We ran PBE on SbNi2AlO6 [R3, No. 146] and found that its mean electron mass is 0.36 m_e. When In2Ga6Se5S3 [P3m1] (at 1 GPa) is calculated with PBE+D3(BJ), the lattice constant a is 3.751 Å, the lattice constant c is 31.32 Å, the density is 4.957 g/cm³, the mean distance to the nearest neighbour is 2.466 Å, the shortest distance from In to its first shell of neighbours is 2.500 Å and the longest distance from In to its first shell of neighbours is 2.604 Å. When AlGaCu2O4 [C2/m, No. 12] is calculated with SevenNet-l3i5 (machine-learned potential), the shear modulus (Hill average) is 62.33 GPa and the Young's modulus (Hill average) is 165.4 GPa. When WMoCu5Ir [Amm2] is calculated with BLYP, the density of states within about 0.2 eV of the Fermi level is 0.640 states/eV per atom. We ran vdW-DF-cx on InPO4 [P3121] (remark: doubtful: it includes the strain energy of another functional's geometry) and found that its energy of formation is -1.87 eV/atom. We ran r2SCAN on AlRbO2 [Fd-3m, No. 227] and found that its volume is 16.1 Å³/atom. In the lab, AlRbO2 (Fd-3m) shows a volume of 15.47 Å³/atom (diffraction). When rutile HfO2 [P4_2/mnm, No. 136] (+1% strain applied along the [110] axis) is calculated with CHGNet 0.3.0 (machine-learned potential), the volume is 12.8 Å³/atom. Experiment gives unstrained HfO2 (P21/c) a volume of 11.53 Å³/atom (diffraction). We ran HSEsol on SnVAs2Cl2 [P2/m, No. 10] (2 GPa) and found that its computed band gap is 0.00 eV.